Simulation summary

Mo₂BC [Cmcm, No. 63]; PBEsol; G_iso 200 GPa; polycrystalline Young's modulus E 502 GPa; Poisson's ratio of a randomly oriented polycrystal 0.254; elastic stiffness c11 560 GPa; elastic stiffness c12 217 GPa; elastic stiffness c13 235 GPa; vs measured: Young's modulus = 460 GPa (orthorhombic)
c-BN; AM05; G_iso 389 GPa; polycrystalline Young's modulus E 874 GPa; Poisson's ratio of a randomly oriented polycrystal 0.121; elastic stiffness c11 793 GPa; elastic stiffness c12 180 GPa; elastic stiffness c13 180 GPa; vs measured: shear modulus = 410 GPa (zincblende, ceramic, resonance ultrasound spectroscopy with micromechanics correction), Young's modulus = 862 GPa (cubic, 298 K), Poisson's ratio = 0.12 (cubic), C11 = 820 GPa, C12 = 190 GPa (cubic (c-BN))
FeNbSb half-Heusler; r²SCAN0; G_iso 71.7 GPa; polycrystalline Young's modulus E 165 GPa; Poisson's ratio of a randomly oriented polycrystal 0.151; elastic stiffness c11 208 GPa; elastic stiffness c12 14.1 GPa; elastic stiffness c13 14.1 GPa
α-BeH2 [Ibam]; vdW-DF3-opt2; G_iso 26.9 GPa; polycrystalline Young's modulus E 60.7 GPa; Poisson's ratio of a randomly oriented polycrystal 0.127; elastic stiffness c11 52.7 GPa; elastic stiffness c12 1.9 GPa; elastic stiffness c13 2.8 GPa
Eu [Im-3m]; vdW-DF2; G_iso 8.66 GPa; polycrystalline Young's modulus E 21.9 GPa; Poisson's ratio of a randomly oriented polycrystal 0.263; elastic stiffness c11 19.2 GPa; elastic stiffness c12 13.5 GPa; elastic stiffness c13 13.5 GPa; vs measured: Eu (bcc, Im-3m): shear modulus = 7.9 GPa (300 K), Young's modulus = 18.2 GPa (298 K), Poisson's ratio = 0.152
AlYO₃ perovskite; revPBE; G_iso 107 GPa; polycrystalline Young's modulus E 269 GPa; Poisson's ratio of a randomly oriented polycrystal 0.252; elastic stiffness c11 285 GPa; elastic stiffness c12 123 GPa; elastic stiffness c13 109 GPa
cubic perovskite NbKO₃; rVV10; G_iso 113 GPa; polycrystalline Young's modulus E 279 GPa; Poisson's ratio of a randomly oriented polycrystal 0.237; elastic stiffness c11 383 GPa; elastic stiffness c12 73.9 GPa; elastic stiffness c13 73.9 GPa; vs measured: C11 = 255 GPa (cubic, high-temperature cubic phase), C12 = 80 GPa (cubic perovskite)
zinc-blende AlAs [F-43m]; RPBE; G_iso 39.7 GPa; polycrystalline Young's modulus E 98.5 GPa; Poisson's ratio of a randomly oriented polycrystal 0.241; elastic stiffness c11 100 GPa; elastic stiffness c12 45.0 GPa; elastic stiffness c13 45.0 GPa; vs measured: shear modulus = 44 GPa, Young's modulus = 116 GPa, Poisson's ratio = 0.27, C11 = 120.5 GPa (cubic, 298 K), C12 = 57.5 GPa (zincblende)
orthorhombic OsB₂; r²SCAN0; G_iso 189 GPa; polycrystalline Young's modulus E 480 GPa; Poisson's ratio of a randomly oriented polycrystal 0.269; elastic stiffness c11 640 GPa; elastic stiffness c12 180 GPa; elastic stiffness c13 129 GPa; vs measured: Young's modulus = 410 GPa (polycrystal, nanoindentation)
chalcopyrite GaCuSe₂; HSEsol; G_iso 32.9 GPa; polycrystalline Young's modulus E 85.8 GPa; Poisson's ratio of a randomly oriented polycrystal 0.305; elastic stiffness c11 100 GPa; elastic stiffness c12 58.5 GPa; elastic stiffness c13 60.1 GPa
DyVO4 [I41/amd]; optB86b-vdW; G_iso 51.4 GPa; polycrystalline Young's modulus E 137 GPa; Poisson's ratio of a randomly oriented polycrystal 0.336; elastic stiffness c11 257 GPa; elastic stiffness c12 50.4 GPa; elastic stiffness c13 86.4 GPa; vs measured: C11 = 242 GPa (tetragonal I4_1/amd, 298 K, Brillouin scattering), C12 = 50 GPa
NaBrO₃ [P2₁3, No. 198]; rev-vdW-DF2; G_iso 18.9 GPa; polycrystalline Young's modulus E 47.3 GPa; Poisson's ratio of a randomly oriented polycrystal 0.249; elastic stiffness c11 61.4 GPa; elastic stiffness c12 16.5 GPa; elastic stiffness c13 16.5 GPa; vs measured: shear modulus = 16.68 GPa (cubic, single crystal, 298 K, Hill average of single-crystal constants, adiabatic, ultrasonic pulse), Poisson's ratio = 0.265 (cubic, single crystal, 298 K, Hill average of single-crystal constants, adiabatic, ultrasonic pulse), C11 = 57.3 GPa (single crystal), C12 = 17 GPa (single crystal, 298 K, ultrasonic)
AlB2-type MgB₂; rev-vdW-DF2; G_iso 120 GPa; polycrystalline Young's modulus E 284 GPa; Poisson's ratio of a randomly oriented polycrystal 0.183; elastic stiffness c11 426 GPa; elastic stiffness c12 58.1 GPa; elastic stiffness c13 36.8 GPa; vs measured: shear modulus = 115.6 GPa (polycrystal, 295 K, resonant ultrasound spectroscopy), Young's modulus = 273.5 GPa (ceramic, resonant ultrasound spectroscopy), Poisson's ratio = 0.183 (ceramic, resonant ultrasound spectroscopy)
benitoite (TiBaSi₃O₉); LAK; G_iso 63.6 GPa; polycrystalline Young's modulus E 163 GPa; Poisson's ratio of a randomly oriented polycrystal 0.280; elastic stiffness c11 201 GPa; elastic stiffness c12 71.7 GPa; elastic stiffness c13 85.6 GPa
CsH2PO4 [P21/m]; r²SCAN+rVV10; G_iso 11.9 GPa; polycrystalline Young's modulus E 31.1 GPa; Poisson's ratio of a randomly oriented polycrystal 0.308; elastic stiffness c11 87.6 GPa; elastic stiffness c12 17.1 GPa; elastic stiffness c13 10.7 GPa
CaTi2O4-type Cr₂MgO₄; vdW-DF2; G_iso 80.7 GPa; polycrystalline Young's modulus E 209 GPa; Poisson's ratio of a randomly oriented polycrystal 0.294; elastic stiffness c11 321 GPa; elastic stiffness c12 103 GPa; elastic stiffness c13 64.6 GPa
rock-salt EuTe [Fm-3m, No. 225]; HSE06; G_iso 22.9 GPa; polycrystalline Young's modulus E 56.3 GPa; Poisson's ratio of a randomly oriented polycrystal 0.228; elastic stiffness c11 85.0 GPa; elastic stiffness c12 9.2 GPa; elastic stiffness c13 9.2 GPa; vs measured: C11 = 93.6 GPa (77.6 K), C12 = 6.7 GPa (single crystal, 77.6 K, ultrasonic velocities)
δ-WC; r²SCANh; G_iso 311 GPa; polycrystalline Young's modulus E 748 GPa; Poisson's ratio of a randomly oriented polycrystal 0.202; elastic stiffness c11 767 GPa; elastic stiffness c12 251 GPa; elastic stiffness c13 176 GPa; vs measured: shear modulus = 262 GPa (298 K), Young's modulus = 700 GPa (single crystal, whisker, along its axis), Poisson's ratio = 0.22 (298 K), C11 = 720 GPa (single crystal, ultrasonic pulse-echo), C12 = 254 GPa (single crystal, ultrasonic pulse-echo), C13 = 267 GPa (single crystal)
bixbyite In₂O₃ [Ia-3, No. 206]; RPBE; G_iso 54.4 GPa; polycrystalline Young's modulus E 143 GPa; Poisson's ratio of a randomly oriented polycrystal 0.317; elastic stiffness c11 208 GPa; elastic stiffness c12 92.2 GPa; elastic stiffness c13 92.2 GPa; vs measured: In2O3 (phase not stated): Young's modulus = 160.03 GPa (film, 298 K, crystallised by plasma bombardment at -800 V bias, on glass, 30 nm indentation depth, nanoindentation)
AuIn2 [Fm-3m]; r2SCAN; G_iso 21.9 GPa; polycrystalline Young's modulus E 59.2 GPa; Poisson's ratio of a randomly oriented polycrystal 0.354; elastic stiffness c11 91.8 GPa; elastic stiffness c12 55.6 GPa; elastic stiffness c13 55.6 GPa
TiCaSiO₅ [C2/c, No. 15]; B3LYP; G_iso 78.6 GPa; polycrystalline Young's modulus E 196 GPa; Poisson's ratio of a randomly oriented polycrystal 0.249; elastic stiffness c11 182 GPa; elastic stiffness c12 78.7 GPa; elastic stiffness c13 63.7 GPa
NZP-type RbTi₂P₃O₁₂; optB86b-vdW; G_iso 57.6 GPa; polycrystalline Young's modulus E 149 GPa; Poisson's ratio of a randomly oriented polycrystal 0.289; elastic stiffness c11 163 GPa; elastic stiffness c12 66.1 GPa; elastic stiffness c13 102 GPa
B1 PbS; revPBE; G_iso 28.8 GPa; polycrystalline Young's modulus E 72.1 GPa; Poisson's ratio of a randomly oriented polycrystal 0.254; elastic stiffness c11 113 GPa; elastic stiffness c12 16.6 GPa; elastic stiffness c13 16.6 GPa; vs measured: shear modulus = 31.9 GPa (galena, single crystal, 298 K), Young's modulus = 84 GPa (cubic, polycrystal, 293 K, isotropic average from single-crystal data), Poisson's ratio = 0.27 (295 K, Voigt-Reuss-Hill average of measured elastic constants), C11 = 127 GPa (galena, single crystal, 298 K), C12 = 29.8 GPa (galena, single crystal, 298 K)
trippkeite (CuAs₂O₄); B3LYP; G_iso 12.0 GPa; polycrystalline Young's modulus E 28.7 GPa; Poisson's ratio of a randomly oriented polycrystal 0.195; elastic stiffness c11 11.0 GPa; elastic stiffness c12 5.5 GPa; elastic stiffness c13 5.9 GPa
hcp Ru [P63/mmc]; B3LYP; G_iso 200 GPa; polycrystalline Young's modulus E 497 GPa; Poisson's ratio of a randomly oriented polycrystal 0.241; elastic stiffness c11 575 GPa; elastic stiffness c12 181 GPa; elastic stiffness c13 180 GPa; vs measured: shear modulus = 173 GPa (hcp, 298 K, annealed), Young's modulus = 414 GPa (static), Poisson's ratio = 0.251 (hcp), C11 = 562.6 GPa (hcp, single crystal, 298 K, adiabatic), C12 = 187.8 GPa (hcp), C13 = 168.2 GPa (hcp, single crystal, 298 K)
CaZn2 [Imma]; SCAN; G_iso 28.8 GPa; polycrystalline Young's modulus E 73.0 GPa; Poisson's ratio of a randomly oriented polycrystal 0.267; elastic stiffness c11 121 GPa; elastic stiffness c12 14.7 GPa; elastic stiffness c13 39.7 GPa
LiGaO2 [Pna21]; r2SCAN; G_iso 50.5 GPa; polycrystalline Young's modulus E 129 GPa; Poisson's ratio of a randomly oriented polycrystal 0.275; elastic stiffness c11 181 GPa; elastic stiffness c12 73.0 GPa; elastic stiffness c13 56.3 GPa
sellaite (MgF₂); HSEsol; G_iso 55.2 GPa; polycrystalline Young's modulus E 141 GPa; Poisson's ratio of a randomly oriented polycrystal 0.278; elastic stiffness c11 144 GPa; elastic stiffness c12 95.4 GPa; elastic stiffness c13 66.7 GPa; vs measured: shear modulus = 53.9 GPa, Young's modulus = 137 GPa, Poisson's ratio = 0.27, C11 = 138 GPa (single crystal), C12 = 88 GPa (single crystal), C13 = 64.17 GPa (single crystal, 300 K)
half-Heusler SnNiZr; OFR2; G_iso 80.4 GPa; polycrystalline Young's modulus E 200 GPa; Poisson's ratio of a randomly oriented polycrystal 0.242; elastic stiffness c11 253 GPa; elastic stiffness c12 66.8 GPa; elastic stiffness c13 66.8 GPa; vs measured: shear modulus = 85 GPa (half-Heusler, isotropic polycrystal, printed as c44, RUS), Young's modulus = 187.7 GPa (half-Heusler, polycrystal, RUS), Poisson's ratio = 0.249 (half-Heusler, polycrystal, hot-pressed)
hP12-WB2 [P63/mmc]; PBE+D3; G_iso 237 GPa; polycrystalline Young's modulus E 576 GPa; Poisson's ratio of a randomly oriented polycrystal 0.216; elastic stiffness c11 620 GPa; elastic stiffness c12 153 GPa; elastic stiffness c13 199 GPa
NaCl-type LiI; rev-vdW-DF2; G_iso 14.6 GPa; polycrystalline Young's modulus E 35.8 GPa; Poisson's ratio of a randomly oriented polycrystal 0.225; elastic stiffness c11 39.7 GPa; elastic stiffness c12 12.8 GPa; elastic stiffness c13 12.8 GPa; vs measured: shear modulus = 10.89 GPa (rock salt, single crystal, 295 K, Hill average of single-crystal constants, ultrasonic pulse), Young's modulus = 27.45 GPa (NaCl structure, polycrystal, 298 K, Voigt-Reuss-Hill average of single-crystal constants, from single-crystal elastic constants), Poisson's ratio = 0.264 (single crystal, 300 K), C11 = 28.5 GPa (single crystal, 298 K), C12 = 14.21 GPa (NaCl structure, single crystal, 298 K, adiabatic, ultrasonic)
α-As₂Te₃ [C2/m, No. 12]; optB88-vdW; G_iso 17.5 GPa; polycrystalline Young's modulus E 42.8 GPa; Poisson's ratio of a randomly oriented polycrystal 0.221; elastic stiffness c11 38.4 GPa; elastic stiffness c12 8.3 GPa; elastic stiffness c13 9.0 GPa